DFT results

1. trigonal AlGa₃N₂P₂ (space group P3m1, no. 156), neutral phosphorus vacancy (next to 3 Al and 1 Ga), +2.4% biaxial strain in the (0001) plane, 32-atom supercell: PBE DOS within ~0.4 eV of EF 0.095 states/eV per atom
2. layered LiTiO₂, neutral lithium vacancy, calculated in a cell of 28 atoms: PBEsol DOS within ~0.4 eV of EF 0.409 states/eV per atom
3. Lu2AgTl (space group Fm-3m), Au substituting for Ag, 12.5% Au: WC DOS within ~0.4 eV of EF 0.677 states/eV per atom
4. MoW2N3 (space group R32): PBE DOS within ~0.4 eV of EF 0.559 states/eV per atom
5. monoclinic ordered WSe₀.₇₅Te₁.₂₅ (space group Pm, no. 6): rev-vdW-DF2 DOS within ~0.4 eV of EF 0.261 states/eV per atom
6. orthorhombic TaWO₄ (space group Cmmm, no. 65): r2SCAN (remark: doubtful: the cell's symmetry or starting geometry may have kept it from a lower structure) DOS within ~0.4 eV of EF 0.409 states/eV per atom
7. trigonal CaAl₂Ge₂ (space group P3̄m1, no. 164), zinc-for-aluminum substitution, 1-in-12 replacement: LDA DOS within ~0.4 eV of EF 0.148 states/eV per atom
8. cubic Sc₄Ir₇Si₆ (space group Im3̄m, no. 229), hafnium-for-scandium substitution, 1-in-8 replacement: rev-vdW-DF2 DOS within ~0.4 eV of EF 0.422 states/eV per atom
9. tetragonal Co₂NiCu₂Al₅ (space group P4mm, no. 99): r2SCAN DOS within ~0.4 eV of EF 0.303 states/eV per atom, spin polarization around the Fermi energy 10.51 %, maximum atom-resolved spin moment 0.707 Bohr magnetons
10. CoPtSi4 (space group R-3m), Fe substituting for Co, 1 in 4: r2SCAN DOS within ~0.4 eV of EF 0.231 states/eV per atom
11. LiNbO3-type InFeO3 (space group R3c): AM05 (remark: not the ground state) DOS within ~0.4 eV of EF 0.533 states/eV per atom, spin polarization around the Fermi energy -54.46 %, maximum atom-resolved spin moment 3.939 Bohr magnetons
12. tetragonal niobium monoboride (space group I4/mmm, no. 139): LDA DOS within ~0.4 eV of EF 0.216 states/eV per atom
13. orthorhombic MoW₂Re (space group Ama2, no. 40): rSCAN DOS within ~0.4 eV of EF 0.697 states/eV per atom
14. HfTiGa4 (space group I-4m2), neutral Hf vacancy, 24-atom cell: PBEsol DOS within ~0.4 eV of EF 0.384 states/eV per atom
15. W2MoCrN4 (space group P-3m1), O substituting for N (next to 3 Cr and 3 W), 1 in 16: PBEsol (remark: doubtful) DOS within ~0.4 eV of EF 0.539 states/eV per atom
16. Ge2Ga2Te5 (space group P-3m1): PBE DOS within ~0.4 eV of EF 0.441 states/eV per atom
17. cubic aluminum (space group Fm3̄m, no. 225): LDA DOS within ~0.4 eV of EF 0.425 states/eV per atom, ħω_p (directional average) 12.67 eV, direction-averaged resistivity scaling figure of merit (ρ0λ) 4.900 10⁻¹⁶ Ω m² [measured: plasma energy 14.9 eV, product of resistivity and mean free path 7.6 10⁻¹⁶ Ω m² (single crystal, by Fuchs' model, residual resistivity against thickness)]
18. orthorhombic osmium diboride, platinum-for-osmium substitution, 1-in-8 replacement: r2SCAN DOS within ~0.4 eV of EF 0.253 states/eV per atom
19. trigonal TiTaNb₂C₂ (space group P3m1, no. 156): PBE DOS within ~0.4 eV of EF 0.589 states/eV per atom
20. 1T-TiSe2 (space group P-3m1), As substituting for Se, 1 in 18: LDA DOS within ~0.4 eV of EF 0.331 states/eV per atom
21. trigonal SnGeSi (space group P3m1, no. 156), gallium-for-tin substitution (next to 3 Ge and 1 Si), with 25% gallium: PBEsol DOS within ~0.4 eV of EF 0.184 states/eV per atom
22. tetragonal chromium mononitride (space group I4/mmm, no. 139): AM05 (remark: doubtful) DOS within ~0.4 eV of EF 0.708 states/eV per atom
23. tetragonal Ag₂LiZn (space group P4/mmm, no. 123): r2SCAN (remark: doubtful) DOS within ~0.4 eV of EF 0.305 states/eV per atom, ΔH_mix relative to AgZn (Pm3̄m) and AgLi (Pm3̄m) -43.00 meV atom⁻¹
24. trigonal TiPdGe (space group P31m, no. 157): r2SCAN DOS within ~0.4 eV of EF 0.571 states/eV per atom
25. tetragonal Hf₈N₅ (space group P4̄m2, no. 115), neutral nitrogen vacancy (site 4 of 4), calculated in a cell of 26 atoms: PBEsol DOS within ~0.4 eV of EF 0.417 states/eV per atom
26. hexagonal Ge₃C (space group P6̄m2, no. 187): GFN1-xTB (tight binding) DOS within ~0.4 eV of EF 0.315 states/eV per atom
27. HfTa2C3 (space group I4/mmm): PBEsol DOS within ~0.4 eV of EF 0.290 states/eV per atom
28. hexagonal TiSSe (space group P6̄m2, no. 187), antimony-for-selenium substitution, 1-in-8 replacement: GFN1-xTB (tight binding) DOS within ~0.4 eV of EF 0.926 states/eV per atom
29. tetragonal Ti₃HfCN₃ (space group P4/mmm, no. 123), neutral nitrogen vacancy (next to 6 Ti), calculated in a cell of 32 atoms: PBE DOS within ~0.4 eV of EF 0.349 states/eV per atom
30. cubic Li₃Ag (space group Fm3̄m, no. 225), neutral silver on the lithium site (next to 8 Li), calculated in a cell of 32 atoms: PBEsol DOS within ~0.4 eV of EF 0.366 states/eV per atom
31. CsCl-type TiOs: r2SCAN DOS within ~0.4 eV of EF 0.184 states/eV per atom
32. monoclinic Hf₂Sn₂S₃Te₃Se₂ (space group Pm, no. 6): r2SCAN+D3(BJ) DOS within ~0.4 eV of EF 0.177 states/eV per atom, ΔH_mix relative to Hf₂Sn₂S₃Se₅ (Pm) and Hf₂Sn₂S₃Te₅ (Pm) 9.090 meV atom⁻¹